Simulation summary

crystal	space group	theory	V/N [Å³ per atom]	expt.
LaAl2Ge2	P-3m1	GGA-PBE	22.8	volume = 22.43 Å³/atom (diffraction)